LiLuO₂ (space group I4₁/amd, no. 141) / hybrid DFT (HSE06) / E_form -3.0 eV/atom
ReB2-type MnB2 (space group P63/mmc) / DFT-PBEsol / E_form -0.4 eV/atom; vs experiment: MnB2 (P6/mmm): formation enthalpy -63.4 kJ/mol, or -0.219 eV per atom (at 298 K, by high-temperature solution calorimetry)
Ba₂YbCl₆ (space group P3̄m1, no. 164) / r²SCAN+rVV10 / E_form -2.9 eV/atom
V₂FeBeAs₂ (space group P4̄m2, no. 115) / r²SCAN+rVV10 / E_form -0.3 eV/atom
TaIr₄Cu₅ (space group P4/mmm, no. 123) / DFT-PBE / E_form -0.2 eV/atom
Cs₂LiGaP₂ (space group Ibam, no. 72) / rev-vdW-DF2 / E_form -0.6 eV/atom
Ba₄Mn₂Nb₂O₁₁ (space group I4/mmm, no. 139) / DFT-PBEsol / E_form -2.6 eV/atom
Cs₂NaCo(CN)₆ (space group Fm3̄m, no. 225) / r²SCAN+rVV10 / E_form -0.2 eV/atom
EuIrSnGe (space group Cmc2₁, no. 36) / DFT (r2SCAN) / E_form -0.6 eV/atom
Ba₂NiNbO₆ (space group R3̄m, no. 166) / PBE+U / E_form -2.6 eV/atom
Ca₂P₂S₆ (space group P2₁/c, no. 14) / r²SCAN+rVV10 / E_form -1.3 eV/atom
Cs₂CeCl₆ (space group Fm3̄m, no. 225) / r²SCAN+rVV10 / E_form -2.4 eV/atom; vs experiment: Cs2CeCl6 (phase not stated): formation enthalpy -1974.1 kJ/mol (298 K)
Ac₂TcO₄ (space group I4/mmm, no. 139) / r²SCAN+rVV10 / E_form -2.9 eV/atom
Ti₄Ni₃Al₅ (space group Amm2, no. 38) / DFT-PBE / E_form -0.5 eV/atom
AcTh₂PS₄ (space group P2₁2₁2₁, no. 19) / r²SCAN+rVV10 / E_form -2.2 eV/atom
Co₂WGa (space group Fm3̄m, no. 225) / DFT (r2SCAN) / E_form 0.0 eV/atom
NiS (space group P42/mmc) / DFT (r2SCAN) / E_form -0.4 eV/atom; vs experiment: NiS (millerite, R3m): formation enthalpy -82 kJ/mol (298.15 K)
Zr₃C₂N (space group Immm, no. 71) / DFT (r2SCAN) / E_form -1.4 eV/atom
K₂HgSnTe₄ (space group I4̄2m, no. 121) / hybrid DFT (HSE06) / E_form -0.7 eV/atom
Tl₂CuVCl₆ (space group P3̄m1, no. 164) / r²SCAN+U+rVV10 / E_form -1.2 eV/atom
HgGa2Te4 (space group Cmce) / r²SCAN+rVV10 / E_form -0.3 eV/atom
K2AuAlAs2 (space group Ibam) / DFT (r2SCAN) / E_form -0.6 eV/atom
Cs₃GeF₇ (space group P4/mbm, no. 127) / DFT (r2SCAN) / E_form -3.0 eV/atom
Ni₅V₂O₈F₄ (space group P1̄, no. 2) / r²SCAN+rVV10 / E_form -2.1 eV/atom
LiCa₂Ag (space group Fm3̄m, no. 225) / DFT (r2SCAN) / E_form -0.1 eV/atom
Na₂H(OH) (space group P2/m, no. 10) / DFT-PBE / E_form -0.8 eV/atom
Cu2O(PO4) (space group C2/m) / DFT (r2SCAN) / E_form -1.4 eV/atom
BaCoO3 (space group Pbcm) / r²SCAN+U / E_form -1.8 eV/atom
K₄PtAu₂ (space group R3̄m, no. 166) / hybrid DFT (HSE06) / E_form -0.1 eV/atom
Hf₂BN (space group Fd3̄m, no. 227) / DFT (r2SCAN) / E_form -1.3 eV/atom
Cs₂Ni₃S₄ (space group Fmmm, no. 69) / r²SCAN+rVV10 / E_form -0.9 eV/atom
FeClF (space group P2₁, no. 4) / r²SCAN+U / E_form -1.8 eV/atom